Calculated properties

hybrid DFT (HSE06) gives TiRu₂NiAl₂ in Cmmm, No. 65 a V/N of 13.1 Å3/atom.
rVV10 predicts that YVS₄ in P1̄, No. 2 has a calculated band-gap energy of 1.18 eV.
hybrid DFT (HSE06) gives Ta₄NiCo in I422, No. 97 (uniaxially strained by +0.5% along [001]) a mean density of states in a window of roughly ±0.2 eV centred on EF of 0.729 states/eV per atom, an E(ε) − E(0) of 0.413 meV per atom and an axial stress under uniaxial loading (tensile positive) of 1.746 GPa.
DFT (r2SCAN) gives Y₂H₂SOSe₂ in Pm, No. 6 a crystallographic density Dx of 4.238 g/cc, a mean nearest-neighbour (NN) spacing of 1.932 Å, an a of 5.691 Å, a unit-cell edge length b of 4.073 Å, a c lattice constant of 6.981 Å and an angle between the a and c axes of the conventional cell of 110.9 deg.
BEEF-vdW gives N₂H₈AtCl in F4̄3m, No. 216 a V/N of 13.1 Å3/atom.
DFT (PBEsol) predicts that A-lanthanum oxide has a static dielectric constant κ of 26.6. When it is measured, the static permittivity is 30 (approximate value).
DFT (r2SCAN) predicts that V₂Co₃ in I4/mmm, No. 139 has a crystallographic density Dx of 8.097 g/cc, a mean nearest-neighbour (NN) spacing of 2.464 Å, an a of 2.535 Å, a c lattice constant of 17.79 Å and an average distance from the Co site to its 12 nearest neighbors of 2.516 Å.
r²SCAN+rVV10 predicts that cupric oxide in P4₂/mmc, No. 131 (+4.5% (100) biaxial strain) has a calculated band-gap energy of 0.00 eV.
SevenNet-l3i5 (machine-learned potential) predicts that HfZr₂C₃ in P3m1, No. 156 (-0.8% (0001) biaxial strain) has an E(ε) − E(0) of 1.393 meV per atom and an avg. in-plane stress (+ = tension) of -1.706 GPa.
r²SCAN+SOC predicts that indium oxyfluoride in P2₁/c, No. 14 has a V/N of 12.6 Å3/atom. When InOF (Fddd) is measured, the volume is 12.48 Å³/atom (diffraction).
hybrid DFT (HSE06) predicts that titanium(III) oxide in C2/m, No. 12 has a mean density of states in a window of roughly ±0.4 eV centred on EF of 0.291 states/eV per atom.
GW (G0W0 from r²SCAN) gives Pb5STe4 in R3m a calculated band-gap energy of 1.08 eV.
DFT (PBEsol) predicts that MnSn₄ in Fmmm, No. 69 has a mean density of states in a window of roughly ±0.4 eV centred on EF of 0.595 states/eV per atom, an arithmetic mean of the Voigt and Reuss shear moduli of 31.89 GPa, an E_VRH of 81.06 GPa, a largest on-site spin moment of 2.522 μ_B, a Hill-averaged Poisson ratio of 0.271 and a polycrystalline longitudinal sound velocity of 3.702 km/s.
r²SCAN+D4 gives rubidium silicide in P3m1, No. 156 a calculated band-gap energy of 0.00 eV.
optB88-vdW gives Sr₂IrPtGe₆ in Amm2, No. 38 a mean density of states in a window of roughly ±0.4 eV centred on EF of 0.341 states/eV per atom and a maximum zone-centre phonon frequency ω_max of the modelled cell of 230.7 cm^-1.
PET-OMAD-S (machine-learned potential) gives HfVInC in P3̄m1, No. 164 (remark: without LO-TO splitting) a highest Γ-point phonon frequency of 657 cm^-1.